Calculated properties

orthorhombic W2Ru5Ni in Amm2, #38 by r2SCAN+rVV10 => calculated energy gap 0.0 eV
tetragonal FeTi2Ga2 in P4/mbm, #127, +3% biaxial strain parallel to (001) by PBEsol+DMFT => calculated energy gap 0.0 eV
monoclinic HfZr5C3N3 in Cm, #8, -1.2% biaxial strain parallel to (001) by r²SCAN => calculated energy gap 0.0 eV
trigonal SnGe8Si3 in P3m1, #156 by mBEEF => calculated energy gap 0.0 eV
triclinic CH8N4O4Te in P-1, #2 by HSE06+D3(BJ) => calculated energy gap 4.5 eV
InAl5As3P3 in P3m1, -0.75% uniaxial strain along [11-20] by GLLB-SC => calculated energy gap 1.3 eV
hexagonal YNaO2 in P63/mmc, #194, at the lattice parameters of YAgO2 by r²SCAN => calculated energy gap 2.5 eV
monoclinic PbH4 in C2/c, #15, at 2 GPa by r2SCAN+rVV10 => calculated energy gap 3.5 eV
trigonal Ti2WSi3C6 in P3m1, #156 by HSE => calculated energy gap 0.0 eV
IrCo2AgAl4 in R-3m, on the lattice of IrCo2NiAl4 by r²SCAN => calculated energy gap 0.0 eV
orthorhombic BaFeN3 in Pmc21, #26 by PBEsol+DMFT => calculated energy gap 0.0 eV
Ru4Cu in Immm, +2.4% biaxial strain in the (001) plane, other dimensions held by GGA-PBEsol => calculated energy gap 0.0 eV
CaMgSn2O6 in Pmn21, on the lattice of CaMgTi2O6 by B1WC => calculated energy gap 4.7 eV
tetragonal MgLa2 in I4/mmm, #139, at 6 GPa by HSE => calculated energy gap 0.0 eV
monoclinic LaPtAu2 in C2/c, #15, +2.4% strain applied along the [100] axis by vdW-DF3-opt1 => calculated energy gap 0.0 eV
rhombohedral NiO in R-3m, #166, +0.75% strain applied along the [1-100] axis by HSE (remark: doubtful: the k-points may have missed a band edge, or a crossing of bands) => calculated energy gap 4.7 eV [expt.: unstrained NiO (R-3m): band gap = 4.0 eV (powder, O K-edge x-ray emission and absorption)]